Simulation summary

Q: What does EAM (force field) give for FeCoNi in P3m1 (remark: without LO-TO splitting)?
A: The highest phonon wavenumber at q = 0 (without LO–TO splitting) is 266 cm-1.

Task: estimate the DFT (r2SCAN) result for B2 rhodium aluminide in Pm-3m (under an applied pressure of 6 GPa) (remark: without LO-TO splitting).
Answer: highest phonon wavenumber at q = 0 (without LO–TO splitting) 308 cm-1

Task: estimate the DFT (r2SCAN) result for ordered AlP0.75As0.25 in Amm2 (uniaxial strain ∥ [010]: +2.4%) (remark: without LO-TO splitting).
Answer: highest phonon wavenumber at q = 0 (without LO–TO splitting) 428 cm-1

Task: estimate the DFT (PBEsol) result for SeTe2Zn3 in I-4m2 (remark: without LO-TO splitting).
Answer: highest phonon wavenumber at q = 0 (without LO–TO splitting) 206 cm-1

Q: What does PET-OMat-S (machine-learned potential) give for the iron nickel phosphide Fe3NiP in Pm-3m (remark: without LO-TO splitting)?
A: The highest phonon wavenumber at q = 0 (without LO–TO splitting) is 580 cm-1.

Task: estimate the CHGNet 0.3.0 (machine-learned potential) result for CrNbTe2O10 in P4 (remark: without LO-TO splitting).
Answer: highest phonon wavenumber at q = 0 (without LO–TO splitting) 1144 cm-1

Task: estimate the DFT (LDA) result for hcp Ag in P63/mmc (+1% uniaxial strain along [0001]) (remark: without LO-TO splitting).
Answer: highest phonon wavenumber at q = 0 (without LO–TO splitting) 181 cm-1

Q: What does PET-OMat-S (machine-learned potential) give for the magnesium cadmium calcium oxide MgCdCa2O4 in P3m1 (remark: without LO-TO splitting)?
A: The highest phonon wavenumber at q = 0 (without LO–TO splitting) is 614 cm-1.

Task: estimate the PET-MAD-S 1.6 (machine-learned potential) result for rock-salt lanthanum phosphide in Fm-3m (at the lattice parameters of LaSe) (remark: without LO-TO splitting).
Answer: highest phonon wavenumber at q = 0 (without LO–TO splitting) 169 cm-1

Task: estimate the DFT (r2SCAN) result for zinc-blende CdTe in F-43m (+2% biaxial strain in the (111) plane) (remark: without LO-TO splitting).
Answer: highest phonon wavenumber at q = 0 (without LO–TO splitting) 133 cm-1
Experiment gives unstrained CdTe (F-43m) a highest zone-centre phonon of 141 cm⁻¹ (Raman scattering).

Task: estimate the PET-OMat-S (machine-learned potential) result for the zinc manganese telluride ZnMnTe2 in P-3m1 (remark: not the ground state; without LO-TO splitting).
Answer: highest phonon wavenumber at q = 0 (without LO–TO splitting) 154 cm-1

Q: What does AM05 give for lonsdaleite germanium (under an applied pressure of 1.5 GPa) (remark: without LO-TO splitting)?
A: The highest phonon wavenumber at q = 0 (without LO–TO splitting) is 293 cm-1.
In experiments on Ge (4-layer polytype, P63/mmc) at ambient pressure, the highest zone-centre phonon is 299 cm⁻¹ (powder, Raman).